DFT results

Crystal, Symmetry, experiment, Functional, Remark, Result
PtPd2Nd, P4/mmm, -, r²SCAN, 4f moments left out, magnetization M 0.00 Bohr magnetons per atom
Al3NiY3Si2, P-62m, -, r²SCAN, -, cell volume per atom 18.8 Å³ per atom
BaCsI3, R-3, -, GGA-PBE, -, cell volume per atom 61.4 Å³ per atom
chromium dioxide (CrO2), P4_12_12, CrO2 (P42/mnm): volume = 9.50 Å³/atom (diffraction), r2SCAN+U, -, cell volume per atom 15.2 Å³ per atom
GdCu5, P6/mmm, -, GGA-PBE, -, ΔE_f -0.19 eV/atom
CsPH2, P2_1/m, -, "a learned potential, harmonic, on a structure that the potential relaxed and DFT didn't", -, "wavenumber of the lowest-lying q = 0 optical phonon computed with an ML potential (negative for an unstable mode) 28 cm^-1; MLIP highest zone-center phonon frequency without the non-analytical correction 2338 cm^-1; lowest cell-doubling zone-boundary phonon frequency (MLIP, imaginary modes shown as negative) 18 cm^-1; frequency of the most unstable phonon mode with a machine-learned interatomic potential (negative, or 0 if all modes are stable) 0 cm^-1; MLIP maximum phonon frequency 2348 cm^-1; mean phonon frequency ⟨ω⟩ (MLIP) 586 cm^-1"
Mn2LaNF4, I4_1/a, -, r2SCAN+U, -, magnetization M 0.00 Bohr magnetons per atom
Y3Cu4Sn4, Immm, -, r²SCAN, -, density ρ 7.31 g/cm3; ΔE vs. competing phases -16 meV atom⁻¹; energy of cohesion 4.29 eV/atom; N(E_F) 0.19 per eV per atom